Crystal & Space group & Functional & Remark & Result & experiment \\
\hline
CeIr$_{2}$ & Fd$\bar{3}$m & BLYP & - & a 7.766 Å & a = 7.571 Å (C15 Cu2Mg type) \\
chalcopyrite CuAlSe2 & I-42d & BLYP & - & a 5.759 Å; lattice parameter c 11.316 Å & a = 5.617, c = 10.92 Å (chalcopyrite, 298 K) \\
KVO3 & Pbcm & r2SCAN+D4 & - & a 5.158 Å; b-axis lattice constant 10.615 Å; lattice parameter c 5.634 Å & a = 5.176, b = 10.794, c = 5.68 Å (diffraction, on the paper's own axes) \\
Na$_{2}$B$_{8}$O$_{13}$ & P2$_{1}$/c & AM05 & - & a 8.640 Å; b-axis lattice constant 18.044 Å; lattice parameter c 6.614 Å; lattice angle β 93.99 degrees & - \\
Cs$_{2}$CuCl$_{4}$ & Pnma & RPBE & - & a 10.486 Å; b-axis lattice constant 8.149 Å; lattice parameter c 13.098 Å & a = 9.769, b = 7.607, c = 12.381 Å (diffraction, on the paper's own axes) \\
YNiGe$_{3}$ & Cmmm & r2SCAN+D3 & - & a 4.050 Å; b-axis lattice constant 21.402 Å; lattice parameter c 4.055 Å & a = 4.06, b = 21.529, c = 4.063 Å (SmNiGe3-type orthorhombic, powder XRD, on the paper's own axes) \\
half-Heusler TiNiSn & F$\bar{4}$3m & DFT-PBEsol & - & a 5.868 Å & a = 5.93 Å (half-Heusler, powder) \\
Ag5IO6 & R-3c & revTPSS & - & a 5.809 Å; lattice parameter c 33.074 Å & a = 5.937, c = 32.147 Å (diffraction) \\
Pt$_{5}$Se$_{4}$ & P2$_{1}$/c & BEEF-vdW & - & a 6.727 Å; b-axis lattice constant 4.719 Å; lattice parameter c 11.414 Å; lattice angle β 101.58 degrees & a = 6.584, b = 4.602, c = 11.1 Å (single crystal, X-ray diffraction, on the paper's own axes) \\
rhombohedral perovskite CsGeI$_{3}$ & - & HSE06+D3 & - & a 8.235 Å; lattice parameter c 10.340 Å & a = 8.358, c = 10.61 Å (293 K, diffraction) \\
calcite-type FeCO$_{3}$ & - & r2SCAN+D3 & D3 may have made this false & a 4.670 Å; lattice parameter c 15.171 Å & a = 4.72, c = 15.46 Å (siderite) \\
empressite (AgTe) & - & OFR2 & - & a 19.754 Å; b-axis lattice constant 8.892 Å; lattice parameter c 4.673 Å & a = 20.1, b = 8.882, c = 4.614 Å (diffraction, on the paper's own axes) \\
KI & Fm-3m & r2SCANh & - & a 7.093 Å & a = 7.05 Å (298 K) \\
BaZnP$_{2}$O$_{7}$ & P$\bar{1}$ & HSE06+D3 & - & a 5.293 Å; b-axis lattice constant 7.245 Å; lattice parameter c 7.522 Å; α 102.53 degrees; lattice angle β 92.32 degrees; lattice angle γ 94.16 degrees & - \\
K$_{2}$B$_{4}$O$_{7}$ & P$\bar{1}$ & optB86b-vdW & - & a 6.502 Å; b-axis lattice constant 9.546 Å; lattice parameter c 10.410 Å; α 89.45 degrees; lattice angle β 77.17 degrees; lattice angle γ 78.69 degrees & - \\
SrTa2O6 & Pnma & r2SCANh & - & a 11.020 Å; b-axis lattice constant 7.622 Å; lattice parameter c 5.617 Å & a = 11.013, b = 7.632, c = 5.621 Å (diffraction, on the paper's own axes) \\
zinc-blende CdTe & F-43m & DFT-PBEsol & - & a 6.489 Å & a = 6.48 Å (zincblende, 300 K) \\
FeSi-type OsSi & P213 & hybrid DFT (HSE06) & - & a 4.740 Å & a = 4.729 Å (cubic FeSi type, 300 K) \\
hexagonal YAlO$_{3}$ & P6$_{3}$/mmc & DFT-PBEsol & - & a 3.447 Å; lattice parameter c 11.343 Å & a = 3.68, c = 10.52 Å ((1,0)-type) \\
FeB-type YNi & - & DFT-PBEsol & - & a 7.008 Å; b-axis lattice constant 4.109 Å; lattice parameter c 5.373 Å & a = 7.12 Å (single crystal, single-crystal rotation and Weissenberg X-ray photographs, on the paper's own axes) \\
GdFe$_{3}$(BO$_{3}$)$_{4}$ & R32 & PBE+U & - & a 9.655 Å; lattice parameter c 7.712 Å & a = 9.52, c = 7.544 Å (trigonal huntite type, single crystal, 293 K, hexagonal setting, single-crystal X-ray diffraction) \\
ErFeO$_{3}$ orthoferrite & - & PBE+D3 & - & a 5.609 Å; b-axis lattice constant 7.551 Å; lattice parameter c 5.206 Å & a = 5.582, b = 7.591, c = 5.263 Å (diffraction, on the paper's own axes) \\
NaSmP$_{2}$S$_{6}$ & P2$_{1}$/c & optB86b-vdW & - & a 11.554 Å; b-axis lattice constant 7.306 Å; lattice parameter c 11.023 Å; lattice angle β 111.49 degrees & - \\
α-NbO$_{2}$ & - & vdW-DF3-opt2 & - & a 13.695 Å; lattice parameter c 6.023 Å & a = 13.7, c = 5.987 Å (low-temperature tetragonal, 298 K) \\
MgS & F$\bar{4}$3m & BLYP & - & a 5.746 Å & a = 5.62 Å (zincblende) \\
zinc-blende ZnTe & - & hybrid DFT (HSE06) & - & a 6.145 Å & a = 6.1 Å (cubic) \\
Cs$_{2}$Ba$_{3}$(P$_{2}$O$_{7}$)$_{2}$ & P2$_{1}$2$_{1}$2$_{1}$ & PBE0 & - & a 8.999 Å; b-axis lattice constant 9.774 Å; lattice parameter c 18.814 Å & a = 9.017, b = 9.606, c = 18.689 Å (296 K, diffraction, on the paper's own axes) \\
PtHg$_{2}$ & P4/mmm & rev-vdW-DF2 & - & a 4.773 Å; lattice parameter c 2.966 Å & a = 4.675, c = 2.918 Å (PtHg2 type, tetragonal) \\
Tm2ZnS4 & Pnma & r2SCAN+rVV10 & - & a 13.243 Å; b-axis lattice constant 7.714 Å; lattice parameter c 6.236 Å & a = 13.308, b = 7.769, c = 6.285 Å (diffraction, on the paper's own axes) \\
C15 LuRh$_{2}$ & Fd$\bar{3}$m & HSEsol & - & a 7.342 Å & a = 7.412 Å (C15 Cu2Mg type) \\
LiIn & Fd$\bar{3}$m & DFT (LDA) & - & a 6.669 Å & a = 6.786 Å \\
cementite (Fe$_{3}$C) & - & BLYP & - & a 5.080 Å; b-axis lattice constant 6.834 Å; lattice parameter c 4.579 Å & a = 5.085, b = 6.737, c = 4.514 Å (40 K, diffraction, on the paper's own axes) \\